ScGa2AlO6 [R3], +3% biaxial strain in the (0001) plane by DFT (LDA) -> calculated lowest direct bandgap 3.014 eV
Si by GW (G₀W₀@PBE) -> calculated band gap E$_g$ 1.18 eV; vs observed: band gap 1.12 eV (adamantine, 300 K)
NbP [I41md], -2% biaxial strain in the (001) plane by DFT-PBEsol -> calculated band gap E$_g$ 0.00 eV; vs observed: unstrained NbP (I41md): band gap 0 eV (a metal, no gap)
Ti-Nb-Ru compound TiNbRu$_2$ [Fm$\bar{3}$m, #225], 15 GPa by DFT-PBEsol -> average v$_F$ 3.702 10⁵ m/s
Cu3Au-type TiZn$_3$ by PET-OMAD-S (machine-learned potential) -> VRH shear modulus G 49.32 GPa, E$_{VRH}$ 125.5 GPa, elastic stiffness coefficient c$_{11}$ 126.0 GPa, elastic stiffness coefficient c$_{12}$ 74.89 GPa, elastic stiffness coefficient c$_{44}$ 76.46 GPa, Hill-averaged Poisson ratio 0.272
Mg3Ni3As4 [P-43m] by MACE-MPA-0 (machine-learned potential) (remark: without LO-TO splitting) -> highest Γ-point phonon frequency 264 cm^-1
calcium titanium sulfide CaTiS$_3$ [P4mm, #99] by SevenNet-0 (machine-learned potential) (remark: without LO-TO splitting) -> highest Γ-point phonon frequency 480 cm^-1
Y2SiGeO7 [Cm], -3% uniaxial strain along [010], other dimensions held by HSEsol -> calculated band gap E$_g$ 6.21 eV